Within r2SCAN+rVV10, Li3Mn2Cr3Se8 [P-3m1] is found to have a heat of formation of -1.04 eV atom⁻¹.
tetragonal ScFe4Al8 [I4/mmm] was studied in r²SCAN, where its heat of formation equals -0.37 eV atom⁻¹.
Within r2SCAN+rVV10, monoclinic AlMoCl6 [P2/c] is found to have a heat of formation of -1.56 eV atom⁻¹.
tetragonal NaLiBa2F6 [I4/m] was studied in r²SCAN, where its heat of formation equals -3.70 eV atom⁻¹.
hexagonal Rh6BeAs4 [P-6m2] was studied in r²SCAN, where its heat of formation equals -0.47 eV atom⁻¹.
Within r2SCAN0, rhombohedral KAsF6 [R-3m] is found to have a heat of formation of -2.72 eV atom⁻¹.
Within r²SCAN, rhombohedral LuSc2Hf6 [R3m] is found to have a heat of formation of 0.03 eV atom⁻¹.
Within r²SCAN, tetragonal KPdF3 [I4/mcm] is found to have a heat of formation of -2.13 eV atom⁻¹.
Within HSEsol, Tl2ZnSnSe4 [I-42m] is found to have a heat of formation of -0.53 eV atom⁻¹.
Within r2SCAN+rVV10, trigonal Ca2In2S5 [P-3m1] is found to have a heat of formation of -1.49 eV atom⁻¹.
Within r²SCAN, monoclinic LiAgO2 [C2/m] is found to have a heat of formation of -0.84 eV atom⁻¹.
Within r²SCAN, hexagonal CsNdZnO3 [P6_3/mmc] is found to have a heat of formation of -2.33 eV atom⁻¹.
boehmite (AlO(OH)) [Cmc2_1] was studied in r²SCAN, where its heat of formation equals -2.49 eV atom⁻¹. As measured, AlO(OH) (Cmc21) has a formation enthalpy of -995.3 kJ/mol (powder, high-temperature oxide-melt calorimetry).
Within r2SCAN+U, tetragonal MnTiWO6 [P4_2nm] is found to have a heat of formation of -2.55 eV atom⁻¹.
aragonite-type EuCO3 was studied in r²SCAN, where its heat of formation equals -2.38 eV atom⁻¹.
cubic Nb3Mn [Pm-3n] was studied in GGA-PBE, where its heat of formation equals 0.02 eV atom⁻¹.
cubic Cs2TlBi [Fm-3m] was studied in r2SCAN+rVV10, where its heat of formation equals -0.23 eV atom⁻¹.
Within GGA-PBEsol, rhombohedral Cu3SnS5 [R3m] is found to have a heat of formation of -0.32 eV atom⁻¹.
rhombohedral Li6BeON2 [R-3m] was studied in HSE, where its heat of formation equals -0.98 eV atom⁻¹.
orthorhombic FePO4 [Pna2_1] was studied in r²SCAN, where its heat of formation equals -2.08 eV atom⁻¹. When FePO4 (heterosite, Pnma) is measured, the formation enthalpy is -299.6 kcal/mol.
monoclinic ordered Au2Te0.3S0.7 [P2] was studied in HSEsol, where its heat of formation equals 0.02 eV atom⁻¹.
cubic SnS2 [Fd-3m] was studied in r²SCAN, where its heat of formation equals -0.49 eV atom⁻¹. When SnS2 (berndtite, P-3m1) is measured, the formation enthalpy is -36.7 kcal/mol.
Within r2SCAN+U, perovskite SrFeO3 is found to have a heat of formation of -2.24 eV atom⁻¹.
Within r2SCAN+D3, defect chalcopyrite ZnGa2Se4 is found to have a heat of formation of -0.77 eV atom⁻¹.
Within r²SCAN, cubic GdLuPd2 [Fm-3m] is found to have a heat of formation of -0.86 eV atom⁻¹.
Within r2SCAN+rVV10, monoclinic Ba2SbCl [P2_1/c] is found to have a heat of formation of -1.95 eV atom⁻¹.
Within r2SCAN+D4, trigonal Ti2AsTe2 [P-3m1] is found to have a heat of formation of -0.94 eV atom⁻¹.
Within HSE, orthorhombic TaON [Pca2_1] is found to have a heat of formation of -1.97 eV atom⁻¹.
Within GGA-PBE, hexagonal CsBi2F7 [P6_3/mmc] is found to have a heat of formation of -2.49 eV atom⁻¹.
tetragonal LiFe2P2 [I4/mmm] was studied in GGA-PBE, where its heat of formation equals -0.63 eV atom⁻¹.
Within GGA-PBE, orthorhombic KMnBiTe [Cmmm] is found to have a heat of formation of -0.32 eV atom⁻¹.
Within r²SCAN, hexagonal LiSc2CoSi2 [P-62m] is found to have a heat of formation of -0.66 eV atom⁻¹.